CsMoBr6 (space group R-3m, No. 166)
functional: DFT (r2SCAN)
largest local spin magnetic moment μ_spin: 0.944 μ_B

hexagonal zinc telluride (space group P63mc, No. 186), biaxially strained by -1.6% in the (10-10) plane
functional: hybrid DFT (HSE06)
lattice parameter c: 7.014 Å
density: 5.642 g/cc
average distance from each atom to its closest neighbor: 2.638 Å
min. Te–1NN distance: 2.638 Å
first-shell Te bond distance (max.): 2.654 Å
strain perpendicular to the (10-10) plane: 1.200 %
measured: unstrained ZnTe (P63mc): a = 4.27, c = 6.99 Å (diffraction); unstrained ZnTe (sphalerite type, F-43m): density = 5.641 g/cm³ (298 K, X-ray diffraction)

LaNiO6Br (space group P312, No. 149)
functional: PBEsol+SOC
remark: not the ground state
largest local spin magnetic moment μ_spin: 1.500 μ_B
highest atom-resolved orbital moment m_L in absolute value: 0.121 μ_B

Sn2MgO3 (space group Pmn21, No. 31), biaxially strained by +2% in the (001) plane
functional: DFT-PBEsol
remark: doubtful
refractive index n (λ = 589 nm): 3.048